{"formula": "chalcopyrite AISe", "sg": "I-42d", "xc": "DFT (PBE)", "cell parameter a [Å]": 6.189, "length of lattice vector c [Å]": 12.05, "ρ_calc [g/cm^3]": 5.478, "⟨dNN⟩ [Å]": 2.649, "shortest interatomic distance d_min [Å]": 2.642, "measured": "a = 6.102, c = 11.69 Å (chalcopyrite, 298 K), density 5.81 g/cm³ (chalcopyrite, X-ray)"}
{"formula": "TiBrCl", "sg": "P4/nmm", "case": "(100) surface, 9.2 Å thick film", "xc": "SevenNet-l3i5 (machine-learned potential)", "remark": "doubtful: the cells may differ in a second way, such as a distortion that only some of them made, so their differences needn't come from the stated change", "E_surf [J m⁻²]": -0.25}
{"formula": "Ti2InN MAX phase", "xc": "DFT-LDA", "density of states within about 0.4 eV of the Fermi energy [states/eV per atom]": 0.519}
{"formula": "Mg2Cd2Te3Se", "sg": "C2", "xc": "hybrid DFT (HSE06)", "remark": "doubtful: it includes the strain energy of another functional's geometry", "mixing energy relative to MgCdTe2 and MgCdSe2 in the I-42d structure [meV/atom]": 7.883}
{"formula": "γ-GaSe", "sg": "R3m", "case": "sheet, 4 layers", "xc": "revPBE+D3(BJ)", "theoretical lowest direct bandgap [eV]": 1.206, "measured": "GaSe (R3m): band gap 3.5 eV (film, doped, 1 layer, 77 K, Scanning tunnelling spectroscopy)"}
{"formula": "SnSi7C8", "sg": "Cm", "case": "neutral C vacancy (site 5 of 8), 32-atom cell, from the pure elements", "xc": "DFT-LDA", "remark": "doubtful: it includes the strain energy of another functional's geometry", "energy of formation [eV]": 4.13}
{"formula": "AlGaN2", "sg": "P-4m2", "case": "(100) surface, 14.1 Å film", "xc": "r2SCAN+D3(BJ)", "valence band maximum below the vacuum level [eV]": 5.84}
{"formula": "LiYAlSi2", "sg": "Imm2", "case": "neutral aluminum-site vacancy (VAl), relative to the pure elements, supercell of 35 atoms", "xc": "MACE-MPA-0 (machine-learned potential)", "energy of formation [eV]": 1.35}
{"formula": "strontium disilicide", "case": "slab cut parallel to the (11-20) plane, thickness ≈ 10 Å, Ca substituted for the outermost Sr", "xc": "DFT (PBE)", "work function Φ [eV]": 3.95}
{"formula": "In3PAsSb", "sg": "Imm2", "xc": "DFT (r2SCAN)", "remark": "doubtful: it includes the strain energy of another functional's geometry", "formation energy from the elements [eV per atom]": -0.29}
{"formula": "YSc3O6", "sg": "R3", "case": "titanium at the scandium position (TiSc) (site 1 of 3), 1 out of 12", "xc": "DFT-LDA", "total magnetic moment per cell [Bohr magnetons]": 1, "maximum local spin moment [Bohr magnetons]": 0.806}
{"formula": "Al3V3N8", "sg": "R3", "case": "carbon at the nitrogen position (C(N)) (next to 3 Al), 6.25% C substitution", "xc": "DFT (PBEsol)", "remark": "doubtful: the moment doesn't fit the electron count, so bands are partly filled on this k-mesh", "total magnetic moment per cell [Bohr magnetons]": 0.852, "maximum local spin moment [Bohr magnetons]": 0.181}
{"formula": "LiC6", "sg": "P6/mmm", "case": "(10-10) surface, 3.7 Å film", "xc": "DFT (PBEsol)", "work function Φ [eV]": 6.26}
{"formula": "In6Se5S", "sg": "Cm", "case": "2D sheet, number of layers: 2", "xc": "r2SCAN+rVV10", "orientationally averaged effective hole mass (harmonic average) [m_e]": 2.427}
{"formula": "FeB-type YNi", "sg": "Pnma", "xc": "DFT (PBE)", "remark": "doubtful: the k-mesh, or the interpolation on it, may be too coarse", "density of states within about 0.2 eV of the Fermi energy [states/eV per atom]": 0.750}
{"formula": "MgZnCd2O4", "sg": "Amm2", "xc": "PBEsol+D3", "average electron effective mass [m_e]": 0.15}